First-principles data

| Formula | Symmetry | System | Functional | Remark | Result | expt. |
|---|---|---|---|---|---|---|
| Ga₂AlAs₃ | Imm2, orthorhombic | (100) facet, 10.1 Å thick layer | PBE+D3(BJ) | doubtful: it includes the strain energy of another functional's geometry | surface energy σ 0.9 J/m² | - |
| ordered Ba₀.₅Sr₀.₅TiO₃ | Amm2, orthorhombic | Oᵢ⁰ center, calculated in a cell of 30 atoms | optB88-vdW | - | calculated maximum bandgap in the neighbourhood of the Fermi energy 2.008 eV; calculated gap between the highest occupied and lowest unoccupied levels 2.008 eV | Ba0.5Sr0.5TiO3 (alloy, Pm-3m): optical gap 3.2 eV (film, spin-coated at 8000 rpm on Si(100), annealed 850 C, reflectance Tauc plot) |
| monoclinic GaAlO₃ | - | (001) facet, 5.5 Å thick layer | HSE06@PBE | - | calculated band gap 3.9 eV | GaAlO3 (alloy, R-3c): band gap 6.45 eV (film, XPS energy-loss onset) |
| ordered Hf₀.₁₂₅Ti₀.₈₇₅Si | Pm, monoclinic | Al_Si center (site 8 of 8), 3.12% Al doping | r2SCAN | - | lattice parameter along the a axis 8.254 Å; length of lattice vector b 3.655 Å; lattice parameter c 8.292 Å; mean distance between the dopant and its 9 nearest neighbours 2.636 Å; relative change in mean atomic volume 0.408 % | - |
| LiBiS₂ | R-3m, rhombohedral | - | PBE | - | atomic volume 22 Å³ per atom | - |
| PtAuSnGe₇ | P1, triclinic | - | PBEsol | - | average distance from Ge to its 4 nearest neighbors 2.654 Å | - |
| Fe₄Ni | I4/mmm, tetragonal | - | EAM (force field) | - | G_VRH 74.30 GPa; isotropic Young's modulus in the Voigt–Reuss–Hill (VRH) scheme 198.5 GPa; elastic stiffness constant C11 238.9 GPa; elastic stiffness constant C12 172.9 GPa; elastic stiffness constant C13 191.6 GPa; elastic stiffness constant C33 223.7 GPa | - |
| α-Ti | P63/mmc | (0001) surface, 13.7 Å film | MS2 | doubtful: it includes the strain energy of another functional's geometry | surface energy σ 2.3 J/m² | Ti (P63/mmc): mean surface energy 1.7 J/m² |
| In₃Ga₃S₃TeSe₂ | - | nanosheet | PBEsol | doubtful | ionization potential (IP) 5.7 eV | - |
| rock-salt PbTe | Fm-3m, cubic | (001) facet, 12.9 Å thick layer | PBEsol | - | average nearest-neighbor distance 3.058 Å; height difference between the highest and lowest nuclei in the film 9.769 Å; minimum atomic pair distance r_min 3.038 Å | - |
| Sn2SiGe3 | P3m1 | neutral Ge interstitial, 24-atom cell, from the pure elements | r2SCAN | - | formation enthalpy 3.0 eV | - |
| VPO5 | C2/m | neutral V vacancy, 28-atom cell, from the pure elements | SCAN | doubtful: it includes the strain energy of another functional's geometry | formation enthalpy 12.9 eV | - |
| In3P2As | Imm2 | - | LDA | - | G_VRH 31.87 GPa; isotropic Young's modulus in the Voigt–Reuss–Hill (VRH) scheme 82.56 GPa | - |
| GaBi | P4/nmm, tetragonal | (100) facet, 11.7 Å thick layer | LDA (VWN) | - | density of states N(E) averaged over approximately EF ± 0.2 eV 0.475 states/eV per atom | - |
| alpha-Sr2CrO4 | I4/mmm | (001) surface, 6.4 Å film | PBE | - | calculated band gap 0.0 eV | Sr2CrO4 (I4/mmm): band gap 0.3 eV (film, in-plane optical conductivity) |
| cubic PdSe₂ | - | (001) facet, 6.3 Å thick layer | PBE | - | WF 5.1 eV | PdSe2 (puckered pentagonal layered, Pbca): work function 4.88 eV (film, 20 layers, Kelvin probe force microscopy) |
| TiMo₂ | Fmmm, orthorhombic | Zr_Ti center, 8.33% Zr doping | AM05 | - | density of states N(E) averaged over approximately EF ± 0.4 eV 0.956 states/eV per atom | - |
| TaMoN₂ | P3m1, trigonal | - | PBEsol | - | density of states N(E) averaged over approximately EF ± 0.4 eV 0.330 states/eV per atom | - |
| V2RuCoGe2 | Pmn21 | (100) surface, 9.4 Å film | r2SCAN | - | WF 4.7 eV | - |
| ordered Hf₀.₂₅Zr₀.₇₅O₂ | I-42m, tetragonal | - | PBE | doubtful: it includes the strain energy of another functional's geometry | energy relative to the composition-weighted average of HfO₂ and ZrO₂ in their P42/nmc forms 0.915 meV atom⁻¹ | - |
| alpha-Si₃N₄ | - | - | LDA | - | lattice parameter along the a axis 7.724 Å; lattice parameter c 5.599 Å | a = 7.748 Å (α, X-ray diffraction) |
| cubic NbC | - | (110) facet, 12.6 Å thick layer | RPBE | - | WF 3.7 eV | NbC (Fm-3m): work function 3.8 eV |
| chalcopyrite CuGaS₂ | - | (110) facet, 7.5 Å thick layer | GLLB-SC | - | calculated band gap 3.1 eV | bulk CuGaS2 (chalcopyrite, I-42d): band gap 2.38 eV (298 K) |
| Ga6N5P | Cm | - | r2SCAN | - | lattice parameter along the a axis 17.18 Å; length of lattice vector b 3.285 Å; lattice parameter c 5.375 Å | - |